Computed values

| crystal | symmetry | system | measured | method | remark | result |
|---|---|---|---|---|---|---|
| HgSn<sub>8</sub> intermetallic | P-43m, cubic | - | - | a learned potential, on a structure that the potential relaxed and DFT didn't | - | equilibrium volume V<sub>0</sub> from ML force field relaxation only (no DFT relaxation) 33.14 Å3/atom; ΔE<sub>f</sub> with both energy and relaxation from an ML potential instead of DFT 0.126 eV per atom; MLP-predicted formation energy with respect to competing phases for a structure relaxed by the MLP only, without DFT 126 meV per atom |
| PtS | P42/m | - | PtS (P42/mmc): formation enthalpy = -20.18 kcal/mol (298 K) | hybrid DFT (HSE06) | - | E<sub>f</sub> -0.6 eV per atom |
| spinel Cr<sub>2</sub>CdO<sub>4</sub> | Fd-3m, cubic | - | - | r²SCAN+U | - | E<sub>f</sub> -2.1 eV per atom |
| strontium calcium chromium oxide (SrCa<sub>3</sub>Cr<sub>4</sub>O<sub>8</sub>) | Pmm2, orthorhombic | - | - | r²SCAN+U | - | modulus of rigidity 58 GPa; modulus of elasticity 148 GPa |
| zirconium titanium nitride (Zr<sub>2</sub>TiN<sub>4</sub>) | Pbam, orthorhombic | - | - | DFT (r2SCAN) | - | E<sub>f</sub> -1.7 eV per atom |
| vanadium manganese carbide (VMnC) | P4/nmm, tetragonal | - | - | DFT (r2SCAN) | - | computed bandgap 0.0 eV |
| D019 GaMn<sub>3</sub> | - | - | ordered moment = 2.4 μB (D0_19, for Mn); GaMn3 (D0_19, P63/mmc): saturation magnetisation = 0.0591 T (300 K, sputtered film on Ru (0001)) | DFT (r2SCAN) | - | largest site-resolved magnetic moment 3.76 μB; saturation magnetization 0.77 T; magnitude of the spin polarization at the Fermi level 5 %; lowest energy among non-FM spin configurations, referenced to FM -94 meV per magnetic atom |
| calcium lanthanum gallium antimonide (Ca<sub>3</sub>LaGaSb<sub>4</sub>) | Cmcm, orthorhombic | - | - | DFT (r2SCAN) | - | theoretical density 4.83 g cm⁻³; E<sub>compound</sub> − E<sub>competing</sub> phases 33 meV per atom; atomization energy per atom 3.66 eV per atom; total DOS at the Fermi energy 0.09 per eV per atom |
| barium tungsten sulfide (Ba<sub>2</sub>WS<sub>5</sub>) | P2<sub>1</sub>2<sub>1</sub>2<sub>1</sub>, orthorhombic | - | - | DFT (r2SCAN) | - | theoretical density 4.88 g cm⁻³; E<sub>compound</sub> − E<sub>competing</sub> phases 65 meV per atom; atomization energy per atom 4.86 eV per atom |
| LiNbFe2P2 | P21/m | - | - | DFT (r2SCAN) | - | largest site-resolved magnetic moment 2.33 μB; saturation magnetization 0.05 T; magnitude of the spin polarization at the Fermi level 18 %; lowest energy among non-FM spin configurations, referenced to FM -70 meV per magnetic atom |
| mercury indium tin arsenide (HgIn<sub>2</sub>SnAs<sub>4</sub>) | I-42m, tetragonal | (103) slab | - | r²SCAN+rVV10 | - | γ<sub>surf</sub> 0.7 J/m2 |
| Zn<sub>3</sub>PtPdIrCoCr | P4mm, tetragonal | - | - | PET-OMat, harmonic, on a structure that the potential relaxed and DFT didn't | - | frequency of the softest zone-centre optic mode with a machine-learning interatomic potential (negative when imaginary) -70 cm^-1; maximum phonon frequency at Γ from a machine-learned interatomic potential (no NAC) 294 cm^-1; minimum phonon frequency over cell-doubling q-points with a machine-learned interatomic potential (negative values denote imaginary frequencies) -98 cm^-1; most negative phonon frequency (MLIP, 0 if no imaginary modes) -98 cm^-1; upper limit of the phonon spectrum predicted by an ML potential 294 cm^-1 |
| lithium manganese oxide (LiMn<sub>4</sub>O<sub>8</sub>) | Cm, monoclinic | - | - | the RPA on the spins' coupling (on r²SCAN+U's orbitals) | - | E<sub>AFM</sub> − E<sub>FM</sub> (RPA) -23 meV per magnetic atom |
| VAl<sub>2</sub>Cd<sub>4</sub>Li<sub>5</sub>S<sub>12</sub> | P2, monoclinic | - | - | DFT (r2SCAN) | - | E<sub>f</sub> -1.2 eV per atom |
| bismuth selenide (Bi<sub>4</sub>Se<sub>5</sub>) | P2<sub>1</sub>/m, monoclinic | - | - | r²SCAN+rVV10 | - | theoretical density 7.67 g cm⁻³; E<sub>compound</sub> − E<sub>competing</sub> phases 5 meV per atom; atomization energy per atom 3.03 eV per atom; total DOS at the Fermi energy 0.00 per eV per atom |
| MnBiTeO<sub>6</sub> | P2<sub>1</sub>/c, monoclinic | - | - | r²SCAN+U | - | E<sub>f</sub> -1.5 eV per atom |
| Mg<sub>2</sub>TiCN<sub>4</sub> | I-4m2, tetragonal | - | - | r²SCAN+rVV10 | - | E<sub>f</sub> -1.0 eV per atom |
| zinc cobalt iridium sulfide (Zn<sub>2</sub>Co<sub>3</sub>IrS<sub>8</sub>) | P-43m, cubic | - | - | DFT (r2SCAN) | - | K<sub>0</sub> 118 GPa |
| HfNb3BiS | P4mm | - | - | DFT (r2SCAN) | - | K<sub>0</sub> 98 GPa |
| yttrium rhodium antimonide (YRhSb) | Pnma, orthorhombic | (201) slab | - | DFT (r2SCAN) | - | γ<sub>surf</sub> 1.2 J/m2 |
| Rh3Pt5Zn4 | P4/mmm | - | - | DFT (r2SCAN) | the crystal is unstable | ΔE for loss of Zn as a solid 0.97 eV per Zn atom |
| BaSrCu2S3 | P212121 | - | - | hybrid DFT (HSE06) | - | computed bandgap 2.5 eV |
| SnGeO | C2/m, monoclinic | - | - | r²SCAN+rVV10 | - | V/N 19 Å3/atom |
| HfMg<sub>2</sub>GeO<sub>6</sub> | P-1, triclinic | no spin | - | DFT (r2SCAN) | - | V/N 12 Å3/atom |
| GeSiS | P2, monoclinic | - | - | r²SCAN+rVV10 | - | magnetization M 0.0 μ_B/atom |
| copper aluminum oxide (CuAl<sub>3</sub>O<sub>5</sub>) | P2<sub>1</sub>/m, monoclinic | - | - | DFT (r2SCAN) | - | theoretical density 4.27 g cm⁻³; E<sub>compound</sub> − E<sub>competing</sub> phases 40 meV per atom; atomization energy per atom 6.02 eV per atom |
| cesium iron oxide (CsFeO<sub>2</sub>) | P2<sub>1</sub>3, cubic | - | CsFeO2 (Pbca): ordered moment = 3.9 μB (for Fe, neutron powder diffraction) | hybrid DFT (HSE06) | - | largest site-resolved magnetic moment 3.70 μB; saturation magnetization 0.00 T; lowest energy among non-FM spin configurations, referenced to FM -351 meV per magnetic atom |
| SiCl<sub>4</sub> | Pbcn, orthorhombic | - | - | DFT (r2SCAN) | - | V/N 31 Å3/atom |
| radium gold tin sulfide (RaAu<sub>2</sub>SnS<sub>4</sub>) | Pban, orthorhombic | - | - | DFT (r2SCAN) | - | K<sub>0</sub> 27 GPa |
| NbRuIn<sub>2</sub>Sn<sub>3</sub> intermetallic | P-42<sub>1</sub>m, tetragonal | - | - | DFT (r2SCAN) | - | magnetization M 0.0 μ_B/atom |
| Pb2F3 | P-3 | - | - | r²SCAN+rVV10 | - | E<sub>f</sub> -2.3 eV per atom |
| TiMo<sub>4</sub>Ga<sub>2</sub> intermetallic | Pmmm, orthorhombic | - | - | DFT (r2SCAN) | - | E<sub>f</sub> -0.3 eV per atom |